Measurements on WSSe (P3m1) find an optical gap of 1.84 eV (film, 1 layer, photoluminescence band centre). We ran hybrid DFT (HSE06) on an isolated sheet of 2H-WSSe [No. 186] (4 layers thick) (remark: doubtful: the run may have ended in a false, metastable or unconverged electronic or spin state) and found that its calculated energy band gap is 1.59 eV.
When the (11-20) surface of InAl4P5 [R3m] (7.8 Å film) is calculated with HSE03, the calculated energy band gap is 1.87 eV.
When ZnTe (F-43m) is measured, the band gap is 2.2 eV (cubic, 298 K). When ZnTe [F-43m] is calculated with WC, the calculated energy band gap is 1.00 eV.
In experiments on In0.5Ga0.5P (phase not stated), the band gap is 1.83 eV (p-type layer in tandem cell). We ran GLLB-SC on ordered In0.5Ga0.5P [No. 31] and found that its calculated energy band gap is 1.79 eV.
When the (001) surface of Hf2TiC3 [Immm] (19.1 Å film) is calculated with PW91, the calculated energy band gap is 0.00 eV.
When Ni2CuSn(001) [No. 63] (4.3 Å thick film) is calculated with DFT (LDA), the calculated energy band gap is 0.00 eV.
When Nb3SbO10 [No. 8] is calculated with DFT (r2SCAN), the calculated energy band gap is 2.86 eV.
As measured, SrS (Fm-3m) has a band gap of 4.3 eV (rock salt, indirect). When rock-salt SrS [No. 225] is calculated with hybrid DFT (HSE06), the calculated energy band gap is 3.48 eV.
We ran DFT-PBE on ZrSnO4 [No. 88] and found that its calculated energy band gap is 3.07 eV.
We ran DFT-PBE on BiSeCl [Pnma] and found that its calculated energy band gap is 1.58 eV.
When Hf0.5Ti0.5O2 (orthorhombic, Pbcn) is measured, the optical gap is 3.42 eV (film, as deposited, indirect allowed transition, XPS Hf:Ti 0.48:0.52, optical absorption). We ran DFT (r2SCAN) on ordered Hf0.5Ti0.5O2 [No. 12] and found that its calculated energy band gap is 3.19 eV.
We ran DFT (LDA) on GeSb2SeTe3 [R3m] and found that its calculated energy band gap is 0.26 eV.
When FeCo3PdNi3 [No. 115] is calculated with DFT-PBE, the calculated energy band gap is 0.00 eV.
We ran DFT (LDA) on Cd2PI(11-20) [No. 160] (4.3 Å thick film) and found that its calculated energy band gap is 2.23 eV.
Measurements on GaAlO3 (alloy, R-3c) find a band gap of 6.45 eV (film, XPS energy-loss onset). When monoclinic GaAlO3(001) (16.5 Å thick film) is calculated with HSE06@PBE, the calculated energy band gap is 3.47 eV.
In the lab, bulk Mg3P2 (Ia-3) shows a band gap of 1.6 eV (approximate value). When Mg3P2(111) [No. 224] (13.9 Å thick film) is calculated with PBE0@PBE, the calculated energy band gap is 2.71 eV.
We ran hybrid DFT (HSE06) on RbBiO2(001) [No. 15] (10.1 Å thick film) and found that its calculated energy band gap is 3.21 eV.
As measured, Mn2AlB2 (Cmmm) has a band gap of 0 eV (metallic, no gap). When Mn2AlB2 MAB phase is calculated with DFT-PBE, the calculated energy band gap is 0.00 eV.
When ordered HgSe0.5S0.5 [No. 115] is calculated with PBEsol0, the calculated energy band gap is 0.85 eV.
In the lab, SiC (F-43m) shows a band gap of 2.36 eV (3C, 300 K). We ran HSE06@PBE on 3C-SiC [F-43m] and found that its calculated energy band gap is 2.26 eV.
Experiment gives Ba0.5Sr0.5TiO3 (alloy, Pm-3m) an optical gap of 3.96 eV (film). When BaSrTi2O6 [I4mm] is calculated with optB88-vdW, the calculated energy band gap is 1.80 eV.
We ran vdW-DF-C09 on Zr2NiZnAl2 [No. 12] and found that its calculated energy band gap is 0.00 eV.
Experimentally, Si (diamond, Fd-3m) has a band gap of 1.11 eV (298 K). We ran PBE0 on bct Si [I4/mmm] and found that its calculated energy band gap is 1.66 eV.
We ran HSE06@PBE on an isolated sheet of SnGeBi4Te8 [No. 12] (2 layers thick) and found that its calculated energy band gap is 0.95 eV.